Computed values

At the DFT-r2SCAN level, orthorhombic Ba<sub>2</sub>Au<sub>2</sub>GaSn intermetallic (Pmc2<sub>1</sub>) (1/1 superlattice) shows a density of 8.385 g/cm³, a mean distance to the nearest neighbour of 2.966 Å, a lattice constant a of 4.800 Å, a lattice constant b of 8.377 Å, a lattice constant c of 8.442 Å and a mean distance from Sn to its 4 nearest neighbours of 3.018 Å. Experiment gives Ni3Sn (Fm-3m) a volume of 13.37 Å³/atom (diffraction). At the MACE-MPA-0 (machine-learned potential) level, Ni3Sn (Pmmn) shows a volume of 12.9 Å³ per atom. According to PBEsol+DMFT, hexagonal cesium manganese bromide (P6<sub>3</sub>/mmc) (remark: not the ground state) has a largest lasting moment of a d shell in the paramagnet of 4.866 μB and a largest instantaneous moment of a d shell of 4.880 μB. Experiment gives AuB2 (P6/mmm) a volume of 10.02 Å³/atom (diffraction). According to DFT-r2SCAN, hexagonal AuB<sub>2</sub> (gold boride) (P6/mmm) has a volume of 11.0 Å³ per atom.